Calculated properties

| compound | symmetry | case | theory | remark | result | lab value |
|---|---|---|---|---|---|---|
| chromium antimonide (CrSb) | P6<sub>3</sub>/mmc | hexagonal wurtzite as starting point | DFT (PBE) | - | ΔH<sub>f</sub> 0.41 eV per atom | - |
| SrHgO2 | Pnma | - | DFT (PBEsol) | - | calculated density 8.521 g cm⁻³; ⟨d<sub>NN</sub>⟩ 2.290 angstrom; a 6.166 angstrom; unit-cell parameter b 3.423 angstrom; lattice constant c 11.83 angstrom; mean bond length between the Hg site and its 4 nearest neighbours 2.312 angstrom | - |
| PtNbTi<sub>2</sub> | Fm-3m | - | PET-OMat-S (machine-learned potential) | - | ΔH<sub>f</sub> -0.55 eV per atom | - |
| AlPtCoTi | Pmmm | (001) biaxial strain, ε = -0.8% | DFT (PBEsol) | - | N(E) within ~0.2 eV of E<sub>F</sub> 0.745 states/eV per atom; Fermi velocity averaged over the Fermi surface 3.145 10⁵ m/s; spin polarisation of the electronic states near the Fermi level 24.65 %; largest on-site spin moment 0.844 Bohr magnetons | - |
| ordered PtGe<sub>0.5</sub>Si<sub>0.5</sub> | Pmc2<sub>1</sub> | - | DFT (PBE) | - | ΔH<sub>f</sub> -0.51 eV per atom | - |
| silver monoxide (AgO) | P4<sub>2</sub>/mmc | - | DFT-LDA | - | lowest optical-branch frequency at the BZ center (negative for an imaginary mode) 115.0 cm-1 | - |
| Pt<sub>3</sub>MgN<sub>3</sub>F<sub>3</sub> | Pm | - | PET-MAD-S 1.6 (machine-learned potential) | - | lowest optical-branch frequency at the BZ center (negative for an imaginary mode) 53.10 cm-1 | - |
| GeSn<sub>2</sub>C<sub>2</sub> | Imm2 | under 1 GPa | DFT-LDA | - | calculated E<sub>gap</sub> 0.00 eV | - |
| FeSn2 | I4/mcm | spins alternating (110) planes | DFT (PBEsol) | - | magnetic moment 0.00 μB/atom | - |
| GeBiSbTe4 | - | isolated sheet | HSE06 hybrid DFT | doubtful | ionization energy 5.43 eV | - |
| Ta5Nb | P2/m | +2.4% uniaxial strain along [001] | DFT (PBEsol) | - | calculated E<sub>gap</sub> 0.00 eV | - |
| VNbO<sub>5</sub> | Pmn2<sub>1</sub> | -3% [010] uniaxial strain | r2SCAN meta-GGA | - | longest Nb–X distance (X = first-shell neighbor) 1.944 angstrom; average strain perpendicular to the loading direction 0.536 % | - |
| AlIn<sub>2</sub>P<sub>2</sub>As | P3m1 | - | HSE06@PBE | - | calculated E<sub>gap</sub> 1.51 eV | - |
| nickel monoaluminide (NiAl) | P2<sub>1</sub>3 | - | DFT (PBE) | - | cell volume per atom 12.4 Å^3/atom | NiAl (Pm-3m): volume = 11.96 Å³/atom (diffraction) |
| AlBN<sub>2</sub> | R3m | (0001) biaxial strain, ε = -0.5% | GW (G0W0@PBE) | - | calculated E<sub>gap</sub> 4.59 eV | - |
| cubic gallium antimonide | - | - | B3PW91 | - | calculated E<sub>gap</sub> 0.71 eV | band gap = 0.67 eV (zincblende, 300 K) |
| ordered PbS<sub>0.5</sub>Se<sub>0.5</sub> | R-3m | under 0.5 GPa | DFT (PBEsol) | - | relative change in volume ΔV/V<sub>0</sub> -0.839 % | - |
| V<sub>2</sub>HfSi<sub>3</sub> | Cmmm | - | PET-OMAD-S (machine-learned potential) | - | bulk modulus B<sub>0</sub> 151 GPa | - |
| WIn<sub>6</sub>O<sub>12</sub> | R-3 | -1% [11-20] uniaxial strain | HSE06@PBE | - | calculated minimum direct energy gap 3.663 eV | - |
| NiFe<sub>2</sub>Ir | P3m1 | - | DFT (PBE) | - | ΔH<sub>f</sub> 0.08 eV per atom | - |
| MoTiCa<sub>2</sub>O<sub>6</sub> | Fm-3m | - | DFT (PBEsol) | - | N(E) within ~0.2 eV of E<sub>F</sub> 0.327 states/eV per atom | - |
| GeSi<sub>2</sub>O<sub>6</sub> | C222 | +1% axial strain along [100] at fixed cross-section | HSE06@PBE | - | calculated minimum direct energy gap 6.704 eV | - |
| Ti2TaNbN4 | P2/m | - | DFT (PBE) | - | ΔH<sub>f</sub> -1.36 eV per atom | - |
| HfTiN2 | C2/m | C2/m order | SevenNet-0 (machine-learned potential) | - | ΔH<sub>f</sub> -1.81 eV per atom | - |